First-principles data

crystal, space group, theory, remark, volume [Å³ per atom], measured
KInTe2, I4/mcm, AM05, -, 35, "volume = 33.78 Å³/atom (296 K, diffraction)"
hexagonal BaSrMn2O6 (barium strontium manganese oxide), P-6m2, MACE-MPA-0 (machine-learned potential), not the ground state, 14, -
monoclinic Hf2ZrTi3NiAl2, Pm, PBEsol, -, 18, -
rhombohedral AgSbTe2, -, revPBE+D3(BJ), -, 27, "AgSbTe2 (P4/mmm): volume = 27.91 Å³/atom (293 K, diffraction)"
monoclinic Ga3AlAs4 (gallium aluminum arsenide), Cm, PBE, -, 24, -
trigonal InGaAl2N4 (indium gallium aluminum nitride), P3m1, PBEsol, -, 12, -
orthorhombic intermetallic W2CoNi, Pmmm, PBE, -, 13, -
orthorhombic MgCd2Pb3O6 (magnesium cadmium lead oxide), Imm2, r2SCAN+rVV10, -, 18, -
InGa3Sb4, Amm2, r2SCAN, -, 30, -
SnGe2Te3, Cm, PET-MAD-S 1.6 (machine-learned potential), -, 30, -
tetragonal Y2ScAlN4 (yttrium scandium aluminum nitride), I4/mmm, PET-OMat-S+D3(BJ) (machine-learned potential), -, 12, -
CoNiSi2, Pmc21, PBE, -, 12, -